Calculated properties

GGA-PBE run on Nb3IrCo4B2 (space group P4/mbm) finished: maximum atom-resolved spin moment = 0.000 μ_B
GGA-PBEsol run on tetragonal yttrium niobium oxide (YNbO₄) (space group P4̄m2) finished: computed lowest direct bandgap = 2.121 eV; vs experiment: YNbO4 (monoclinic fergusonite, C2/c): band gap = 4.55 eV (powder, UV-vis diffuse reflectance)
vdW-DF-cx run on monoclinic InGaAsSb (space group Cm) finished: mean atomic volume = 29 Å³/atom
optB88-vdW run on rhombohedral InSbSe₂Te (space group R3m) (remark: doubtful: the gap is so narrow that the bands may be inverted) finished: reciprocal of the direction-averaged inverse hole effective mass = 0.344 mₑ